DFT results

The Caᵢ[0] defect in Ca₆Mg₂N in Fm-3m, No. 225 (calculated in a cell of 36 atoms) was studied in rMS-RPBEl, where its density of states within about 0.4 eV of the Fermi level equals 0.730 states/eV per atom.

Ba₂Cu₆P₃ in P-62m, No. 189 was studied in HSE06 hybrid DFT, where its density of states within about 0.4 eV of the Fermi level equals 0.132 states/eV per atom.

A neutral N-on-Mo antisite in HfMoN2 in P-6m2 (32-atom cell) was studied in HSE06 hybrid DFT, where its density of states within about 0.4 eV of the Fermi level equals 0.289 states/eV per atom.

Within DFT (PBEsol), the V(Ag)[0] defect (site 1 of 2) in AgSbTe₂ in P-3m1, No. 164 (calculated in a cell of 36 atoms) is found to have a density of states within about 0.4 eV of the Fermi level of 0.505 states/eV per atom.

Heusler NbCo₂Al in Fm-3m, No. 225 was studied in vdW-DF2, where its density of states within about 0.4 eV of the Fermi level equals 0.488 states/eV per atom, its spin polarisation near the Fermi level equals 22.50 % and its largest spin moment on one atom equals 0.988 μB. In experiments on it, the ordered moment is 0.67 μB (for Co).

The Au(Rh) defect (13-fold site) in YSc₂Rh₃ in P4/mmm, No. 123 (sublattice concentration 1/12) was studied in DFT (PBEsol), where its density of states within about 0.4 eV of the Fermi level equals 0.498 states/eV per atom.

MnPdAl₂ in P4/mmm, No. 123 was studied in WC, where its density of states within about 0.4 eV of the Fermi level equals 0.499 states/eV per atom, its spin polarisation near the Fermi level equals -22.13 % and its largest spin moment on one atom equals 2.299 μB.

Within r2SCAN+SOC, MgIn₂P₂ in P6₃/mmc, No. 194 is found to have a density of states within about 0.4 eV of the Fermi level of 0.043 states/eV per atom.

Within HSEsol, the Cu(Ni) defect in Y₂NiZn in Fm-3m, No. 225 (doped with 25% copper) is found to have a density of states within about 0.4 eV of the Fermi level of 0.532 states/eV per atom.

The V(S)[0] defect in Sc₄PS₄ in I4/m, No. 87 (calculated in a cell of 36 atoms) was studied in r2SCAN+rVV10, where its density of states within about 0.4 eV of the Fermi level equals 0.328 states/eV per atom.

The Br(S) defect (site 1 of 2) in Zr₆B₂CS₃ in P-1, No. 2 (sublattice concentration 1/9) was studied in HSE12s, where its density of states within about 0.4 eV of the Fermi level equals 0.269 states/eV per atom.

A neutral In-on-Hf antisite in HfRu2In in P4/mmm (32-atom cell) was studied in HSE06 hybrid DFT, where its density of states within about 0.4 eV of the Fermi level equals 0.380 states/eV per atom.